VTc4FeGe2 [P4/mmm]
functional: PBE
volume: 14 Å³/atom

ZrCuSn [F-43m]
functional: PBE
formation energy: -0.3 eV/atom

Mg2Ir3Ge [P-3m1]
functional: PBEsol
product of λ and the phonons' mean square energy: 43 meV²
logarithmic mean energy of the phonons that couple: 15.1 meV

Ni3Cd2S2 [R-3m]
functional: PBEsol
resistivity at 300 K of a square wire 8 nm wide: 26.7 μΩ cm

calcium nitride hydride (Ca2NH) [Fd-3m]
functional: r2SCAN
formation energy: -0.9 eV/atom

Sm3AuSnS7 [P63]
functional: r2SCAN
remark: without LO-TO splitting
highest zone-center phonon frequency: 393 cm-1

Na6LiP5O16 [Cc]
functional: r2SCAN+rVV10
calculated least direct gap: 5.14 eV

LiMg2TcN4 [Pc]
functional: r2SCAN with independent particles and HSE06's gap, where absorption reaches 1 per μm
remark: by direct transitions alone, 0.11 eV above the indirect gap
photon energy at which absorption reaches 1 per μm: 3.26 eV

Sr2MgMoO6 [I4/m]
functional: r2SCAN
volume: 12 Å³/atom
experimental value: Sr2MgMoO6 (P-1): volume 12.29 Å³/atom (diffraction)

ordered PbTe0.5Se0.5 [R-3m]
functional: LDA, of the electrons alone
refractive index: 5.399
birefringence: 0.054

Cs2SrGeO4 [Pmn21]
functional: r2SCAN
net magnetic moment: 0.0 μB/atom

TeSe [P2]
functional: optB86b-vdW
calculated band gap: 0.0 eV
experimental value: Se0.5Te0.5 (alloy, P3121): optical gap 0.75 eV (approximate, nominal composition, optical absorption)

CsNaTiO3 [I4mm]
functional: r2SCAN
net magnetic moment: 0.0 μB/atom

Heusler ScPd2Al
functional: r2SCAN
phonon-limited resistivity at 300 K: 20 μΩ cm

Ge2TeI2 [P-3m1]
functional: r2SCAN+rVV10
lowest optical vibration at Γ: -33 cm⁻¹
highest vibration at Γ, with the longitudinal shift: 178 cm⁻¹

ordered Cd0.2Zn0.8Se [I-4m2]
functional: r2SCAN
static dielectric constant: 10

Cs2NaAlAs2 [Ibam]
functional: r2SCAN+rVV10
formation energy: -0.8 eV/atom

Na2LiCu3N2 [C2/m], temperature: 300
functional: Boltzmann equation in PET-MAD, on a structure that the potential relaxed and DFT didn't
share of the lattice thermal conductivity that is tunnelling between modes at 300 K by the Boltzmann equation in a learned potential: 11 %
share of the heat-carrying phonons' scattering that is by four-phonon collisions at 300 K by the Boltzmann equation in a learned potential: 17 %
free path beyond which half of the heat is carried at 300 K by the Boltzmann equation in a learned potential: 7.7 nm

Mo2ReP3 [P-62m]
functional: r2SCAN
net magnetic moment: 0.0 μB/atom

Cd3AsSeCl [Cm]
functional: r2SCAN
volume: 29 Å³/atom

RbPb(CO3)F [P-6m2]
functional: G0W0 with the Bethe-Salpeter equation (from r2SCAN)
remark: estimated for the indirect exciton, with the direct one at 5.26 eV
calculated optical gap by G0W0 and the Bethe-Salpeter equation: 4.80 eV
experimental value: band gap 4.1 eV (powder, 295 K, diffuse reflectance absorption edge)

K2Zr2CBi2 [I4/mmm]
functional: r2SCAN
formation energy: -0.5 eV/atom

delafossite silver chromite
functional: r2SCAN+U+rVV10
net magnetic moment: 0.0 μB/atom

xenotime-type lutetium arsenate
functional: r2SCAN
electronic permittivity by r2SCAN: 3.43